Ti6O2N in P-31m, no. 162, (10-10) surface | r²SCAN | E_vac − EF 3.22 eV
intermetallic ZrZn2Al in P4/mmm, no. 123, (113) surface | GGA-PBEsol | E_vac − EF 3.93 eV
URh6Sn in P4/mmm, (113) surface | r²SCAN | E_vac − EF 4.19 eV
intermetallic Ca2Cu2Al in Immm, no. 71, (100) surface | r²SCAN | E_vac − EF 2.18 eV
intermetallic PbBi in Cmcm, no. 63, (111) surface | optB86b-vdW | E_vac − EF 4.03 eV
ScHfVAl3 in R3m, (11-20) surface | r²SCAN | E_vac − EF 4.36 eV
3C-SrIrO3, (210) surface | r²SCAN | E_vac − EF 4.62 eV; vs experiment: SrIrO3 (orthorhombic perovskite, Pnma): work function 5.3 eV (film, XPS secondary electron cut-off)
LuTe3 (lutetium telluride) in P-1, no. 2, (001) surface | r2SCAN+D4 | E_vac − EF 6.22 eV
Ga2Hf5N3 in R-3m, (01-18) surface | r²SCAN | E_vac − EF 3.34 eV
intermetallic Ta5Zn in P21/m, no. 11, (001) surface | r²SCAN | E_vac − EF 4.02 eV
intermetallic ZrIn2 in I41/amd, no. 141, (116) surface | r²SCAN | E_vac − EF 4.21 eV
Y3CBi in Cmmm, no. 65, (110) surface | r²SCAN | E_vac − EF 3.07 eV
Co2PtGe4As2 in P21/c, no. 14, (010) surface | r²SCAN | E_vac − EF 4.68 eV
B2 RuAl, (110) surface | r²SCAN | E_vac − EF 4.77 eV
Tm2Rh3Ge in R-3m, (20-25) surface | r²SCAN | E_vac − EF 3.71 eV
intermetallic Nb3Ag in C2/m, no. 12, (001) surface | r²SCAN | E_vac − EF 4.31 eV
FeIrSi (iron iridium silicide) in Pnma, no. 62, (100) surface | r²SCAN | E_vac − EF 4.29 eV
intermetallic Ti2TcAl in Cmcm, no. 63, (100) surface | r²SCAN | E_vac − EF 3.21 eV
Sc2C (scandium carbide) in P-3m1, no. 164, (0001) surface | r²SCAN | E_vac − EF 3.77 eV
Ni25Si9 (nickel silicide) in P-3, no. 147, (10-10) surface, nonmagnetic calculation | r²SCAN | E_vac − EF 4.94 eV
ScAlZr2N2 in P63/mmc, (10-12) surface | r²SCAN | E_vac − EF 3.42 eV
cubic Sr2FeMoO6, (111) surface | r²SCAN | E_vac − EF 3.23 eV
intermetallic YAu3 in Cmcm, no. 63, (112) surface | r²SCAN | E_vac − EF 4.00 eV
TmRu2Si2 (thulium ruthenium silicide) in I4/mmm, no. 139, (001) surface | r²SCAN | E_vac − EF 2.64 eV
Na3Ta7N12 (sodium tantalum nitride) in C2/m, no. 12, (101) surface | r²SCAN | E_vac − EF 3.43 eV
PbY2O2 (lead yttrium oxide) in I4/mmm, no. 139, (105) surface | r²SCAN | E_vac − EF 3.43 eV
Sr5Ge3 (strontium germanide) in I4/mcm, no. 140, (001) surface | r²SCAN | E_vac − EF 3.55 eV
eta-phase W3Co3C, (100) surface | r²SCAN | E_vac − EF 4.12 eV
CaCu5-type ThFe5, (21-31) surface | r²SCAN | E_vac − EF 3.70 eV
Tm2Ru3Ge5 in Ibam, (011) surface | r²SCAN | E_vac − EF 4.33 eV
UTaN3 (uranium tantalum nitride) in Pnma, no. 62, (121) surface | r²SCAN | E_vac − EF 4.12 eV
intermetallic NiPd3Be4 in P4/mmm, no. 123, (110) surface, nonmagnetic calculation | r²SCAN | E_vac − EF 5.06 eV